Simulation summary

SrAgGaN in P4/nmm, No. 129 by HISS+SOC → calculated band gap 0.00 eV
Mg₂La₂Pd in I4/mmm, No. 139, +3% biaxial strain parallel to (001) by vdW-DF-C09 → calculated band gap 0.00 eV
CdB2O4 in Cccm, +1.6% uniaxial strain along [100] by HSE → calculated band gap 4.95 eV
Ti3NbMoSi3 in P4mm, on the lattice of Ti3NbMoAl3 by HSE → calculated band gap 0.00 eV
LaCuS2 in P3m1, at 2 GPa by HSE → calculated band gap 2.48 eV
Au5Sn in R32, +0.75% uniaxial strain along [0001] by HISS → calculated band gap 0.00 eV [experiment: unstrained Au5Sn (R32): band gap 0 eV (a metal, no gap)]
SrCaAgSb in F-43m by r²SCAN0 (remark: doubtful) → calculated band gap 0.75 eV
Rb₃TeH in Pm3̄m, No. 221 by DFT-LDA → calculated band gap 2.54 eV
Ba₂CrNbO₆ in Fm3̄m, No. 225 by HSE (remark: not the ground state) → calculated band gap 3.47 eV
BGa2As2Sb in P3m1 by LDA (VWN) → calculated band gap 0.60 eV
SnO₂ in I4̄, No. 82 by HSE → calculated band gap 4.06 eV [experiment: SnO2 (tetragonal, P42/mnm): band gap 3.6 eV]
Ba₂Cu₃Se₅ in Cmmm, No. 65 by HSE → calculated band gap 0.00 eV
SnGe4 in R3m, +1.6% uniaxial strain along [0001] by HSE → calculated band gap 0.00 eV
Cd₂TaAlB₈ in P6/mmm, No. 191, at the lattice parameters of Mg₂TaAlB₈ by HSE → calculated band gap 0.00 eV
ordered MgS₀.₅Se₀.₂₅Te₀.₂₅ in Cm, No. 8 by TPSSh → calculated band gap 2.82 eV
NaLa2InTe4 in P2/m by HSE → calculated band gap 0.89 eV
Ni3GaSi2 in P6/mmm by AM05 → calculated band gap 0.00 eV
ScFeB₂O₆ in R3̄, No. 148 by GGA-PBEsol (remark: not the ground state) → calculated band gap 0.65 eV
pyrite-type MgO₂, -4.5% biaxial strain in (001), no Poisson relaxation by HISS → calculated band gap 8.31 eV [experiment: MgO2 (Pa-3): optical gap 4.41 eV (nanostructure, UV-Vis absorption)]
TiCoSi in P6₃mc, No. 186 by HSE → calculated band gap 0.00 eV
Sc₃SbSe₂ in Immm, No. 71, pressure: 0.5 GPa by MS0 → calculated band gap 0.00 eV
scheelite CaWO₄ by LAK → calculated band gap 4.67 eV
Hf2NSe in P63/mmc by DFT-LDA → calculated band gap 0.00 eV
Hg₂SnTe₂Se₂ in P2, No. 3, pressure: 6 GPa by r²SCAN → calculated band gap 0.32 eV